Computed values

- rhombohedral RuSi15N32 (#148): DFT-r2SCAN V/N 7 Å³/atom
- rhombohedral AlSc3O6 (#148): DFT-HSE06 V/N 11 Å³/atom
- rhombohedral Ag3BO3 (#167): DFT-r2SCAN V/N 14 Å³/atom; vs experiment: volume 13.59 Å³/atom (diffraction)
- cubic VAcO3 (#221): DFT-r2SCAN V/N 12 Å³/atom
- TmNb2Al4 (I4/mmm): r²SCAN+rVV10 V/N 18 Å³/atom
- orthorhombic ReTbB4 (#55): DFT-r2SCAN V/N 10 Å³/atom
- gadolinium scandium aluminum garnet (Al3Sc2Gd3O12): DFT-r2SCAN V/N 12 Å³/atom
- chalcopyrite CdSiAs2 (I-42d): DFT-r2SCAN V/N 24 Å³/atom